DFT results

[rigid-ion Morse (force field)] Mg2SnSiO6 (space group R3): cell volume per atom = 10.3 Å³ per atom
[PBE+D3(BJ)] Hf₂Sn₂S₃Te₃Se₂ (space group Pm): cell volume per atom = 26.6 Å³ per atom
[PBE+D3(BJ)] TiSn₂Se₆ (space group C2/m): cell volume per atom = 23.9 Å³ per atom
[r²SCAN] 4H-Ge (space group P63/mmc): cell volume per atom = 22.8 Å³ per atom; vs lab value: Ge (Fd-3m): volume 22.64 Å³/atom (298 K, diffraction)
[PET-OMAD-S (machine-learned potential)] HgAlInSe4 (space group C2): cell volume per atom = 27.1 Å³ per atom
[MACE-MPA-0 (machine-learned potential)] WVGe4 (space group F222): cell volume per atom = 15.0 Å³ per atom
[MACE-MPA-0 (machine-learned potential)] GaLuO₃ (space group R3c): cell volume per atom = 11.6 Å³ per atom
[GGA-PBEsol] RuCoSi₂Sb₂ (space group R3m): cell volume per atom = 17.1 Å³ per atom
[EAM (force field)] Fe2Pt8Co5Ni (space group I-42m): cell volume per atom = 12.8 Å³ per atom
[CHGNet 0.3.0 (machine-learned potential)] TiPt₈ (space group I4/mmm): cell volume per atom = 15.6 Å³ per atom; vs lab value: volume 14.96 Å³/atom (diffraction)
[MACE-MPA-0+D3(BJ) (machine-learned potential)] Mg₂HfZrTi₂O₁₀ (space group Cm): cell volume per atom = 12.5 Å³ per atom
[r²SCAN] HfZr₃N₄ (space group Pm3̄m): cell volume per atom = 11.9 Å³ per atom
[SevenNet-l3i5 (machine-learned potential)] tetragonal BaTiO₃: cell volume per atom = 13.5 Å³ per atom; vs lab value: volume 12.85 Å³/atom (diffraction)
[PET-MAD-S 1.6 (machine-learned potential)] AuBe (space group P2₁3): cell volume per atom = 13.0 Å³ per atom; vs lab value: volume 12.71 Å³/atom (diffraction)
[PET-OMat-S+D3(BJ) (machine-learned potential)] MgZnBr3Cl (space group P-1): cell volume per atom = 25.0 Å³ per atom
[GGA-PBE] TlGaAlP₃ (space group Imm2): cell volume per atom = 23.1 Å³ per atom
[MACE-MPA-0 (machine-learned potential)] Li₂BiNbO₆ (space group R3): cell volume per atom = 11.7 Å³ per atom
[GGA-PBE] NbSi₂C₃ (space group Cmc2₁): cell volume per atom = 11.5 Å³ per atom
[SevenNet-0 (machine-learned potential)] K₂ZnS₂O₆ (space group R3̄m): cell volume per atom = 14.2 Å³ per atom
[optB88-vdW] Ti₂CSe₂ (space group I4/mmm): cell volume per atom = 19.8 Å³ per atom
[rev-vdW-DF2] 2H-WS₂: cell volume per atom = 18.0 Å³ per atom; vs lab value: volume 17.68 Å³/atom (diffraction)
[MACE-MPA-0 (machine-learned potential)] InAl₂P₃ (space group P3m1): cell volume per atom = 22.5 Å³ per atom
[r²SCAN] K₈SeS₃ (space group Pm3̄m): cell volume per atom = 34.8 Å³ per atom
[MACE-MPA-0 (machine-learned potential)] Ta2MoN3 (space group R32): cell volume per atom = 10.6 Å³ per atom